Formula  Space group  Case  Method  Remark  Result  observed
Cs2Al2S3O  R-3m  -  PBE  -  volume 29 Å³/atom  -
yttrium scandium indium nitride (Y2Sc3In3N8)  Cmm2  -  PBE  -  energy of formation -1.0 eV/atom  -
scandium gallium oxide (ScGaO3)  R32  -  PBEsol  -  energy of formation -2.8 eV/atom  -
intermetallic In2Ga  Fmmm  (010)-oriented surface, t_film = 7.2 Å  PW91  doubtful  density of states within about 0.2 eV of the Fermi level 0.459 states/eV per atom  -
indium aluminum antimonide (InAlSb2)  R3m  (11-20)-oriented surface, t_film = 11.2 Å  HSE06@PBE  -  theoretical band gap 1.0 eV  -
ZrSSe  P3m1  sheet, 1 layer  PET-OMAD-S+D3(BJ) (machine-learned potential)  -  energy of formation -1.3 eV/atom  -
tetragonal SrTiO3  -  (100)-oriented surface, t_film = 5.6 Å  PBE  -  ionization energy 5.4 eV  SrTiO3 (cubic perovskite, Pm-3m): ionisation energy 7.5 eV ((001) face, photoelectron spectroscopy)
titanium vanadium cobalt silicide (TiVCo2Si2)  P21/m  (010)-oriented surface, t_film = 5.5 Å  WC  -  theoretical band gap 0.0 eV  -